DFT results

With PET-OMat-S+D3(BJ) (machine-learned potential), we obtain for CuPN2 (I-42d) (-2.4% biaxial strain in the (110) plane) an energy relative to the unstrained cell of 14.51 meV/atom and a mean in-plane stress, positive in tension of -10.35 GPa.

With HSE06, we obtain for Zr2Si3C5 (I-4m2, #119) (remark: doubtful) a theoretical smallest direct gap of 0.419 eV.

Calculations on TiTa2Nb3N6 (P3m1, #156) with PBEsol yield a bulk modulus of 333 GPa.

Calculations on TiWSTe3 (Cm) with PBEsol+DMFT yield a largest lasting moment of a d shell in the paramagnet of 0.131 μB and a largest instantaneous moment of a d shell of 1.511 μB.

With r²SCAN, we obtain for WCu4 (I4/mmm, #139) a resistivity from phonons at 300 K (in the basal plane) of 6.411 μΩ cm, a resistivity from phonons at 300 K (along c) of 16.06 μΩ cm, an electron-phonon coupling constant λ of 0.269 and an electrons' mean free path at 300 K of 14.54 nm.

With HSE06, we obtain for Cs2SrOsO6 (Fm-3m, #225) a theoretical smallest direct gap of 2.309 eV.

With rVV10, we obtain for V2O5 (P-1, #2) (-1% [100] uniaxial strain) a volume of 13.1 Å³/atom. In the lab, unstrained V2O5 (Pmmn) shows a volume of 12.65 Å³/atom (diffraction).

With optB88-vdW+U, we obtain for Au2Al2SeS3 (C2, #5) (at the lattice parameters of Ag2Al2SeS3) a theoretical smallest direct gap of 2.022 eV.